crystal & space group & system & theory & remark & result & experiment \\
\hline
cubic MnIrPtAl & F$\bar{4}$3m & - & r2SCAN meta-GGA & - & ΔH$_{f}$ -0.80 eV atom⁻¹ & - \\
Ag2AuIn & P4/mmm & - & MACE-MPA-0 (machine-learned potential) & - & cell volume per atom 19.0 A^3/atom & - \\
CdIn2SiO6 & R3 & - & HSE06 hybrid DFT & doubtful: it includes the strain energy of another functional's geometry & ΔH$_{f}$ -1.79 eV atom⁻¹ & - \\
rhombohedral AgAl$_{4}$ & R$\bar{3}$m & +1% [11$\bar{2}$0] uniaxial strain & HSE06 hybrid DFT & doubtful & N(E) within ~0.2 eV of E$_{F}$ 0.264 states/eV per atom & - \\
orthorhombic In$_{2}$Te & Cmcm & under biaxial strain of +1% in the (100) plane & r2SCAN meta-GGA & - & N(E) within ~0.2 eV of E$_{F}$ 0.347 states/eV per atom; strain energy per atom 1.050 meV atom⁻¹; average in-plane stress (tensile positive) 0.533 GPa & - \\
orthorhombic ScGaAl$_{2}$N$_{4}$ & Cmmm & - & DFT (PBEsol) & - & m$_{e}$* 0.52 m_e & - \\
Mg2ZrO4 & Imma & - & TASK & - & m$_{e}$* 1.31 m_e & - \\
CoAg2SnSe4 & I-4 & - & PET-OMat-S (machine-learned potential) & not the ground state & bulk modulus K 54 GPa & - \\
Rh2O3(II)-type In$_{2}$O$_{3}$ & - & under biaxial strain of -1.5% in the (010) plane & DFT (PBEsol) & without LO-TO splitting & highest Γ-point phonon frequency 614 cm⁻¹ & In2O3 (Ia-3): highest zone-centre phonon = 636 cm⁻¹ (at 10 K, by Raman spectroscopy, on a single crystal) \\
tetragonal YLuInO$_{2}$ & I4mm & - & HSE06 hybrid DFT & - & minimum optical phonon frequency ω$_{min}$ at the Γ point (imaginary modes negative) 54.46 cm⁻¹ & - \\
rhombohedral Sc$_{2}$In$_{2}$O & R$\bar{3}$m & - & rVV10 & - & N(E) within ~0.2 eV of E$_{F}$ 0.444 states/eV per atom & - \\
monoclinic NbWSe$_{4}$ & P2/m & - & DFT (PBEsol) & - & N(E) within ~0.2 eV of E$_{F}$ 0.508 states/eV per atom & - \\
trigonal HgZn$_{3}$Se$_{2}$Te$_{2}$ & P3m1 & - & DFT (PBEsol) & - & cell volume per atom 26.6 A^3/atom & - \\
orthorhombic Ti$_{3}$Mo & Imma & - & EAM (force field) & doubtful: it relaxed to a cell whose proportions differ from the given one's by over 8% & cell volume per atom 17.1 A^3/atom & - \\
SnSiSSe3 & P3m1 & - & RPA@r2SCAN & - & ΔH$_{f}$ -0.44 eV atom⁻¹ & - \\
Hg7S2Se3Te2 & R3m & on the lattice of Cd7S2Se3Te2 & HSE06 hybrid DFT & - & calculated band gap 0.00 eV & - \\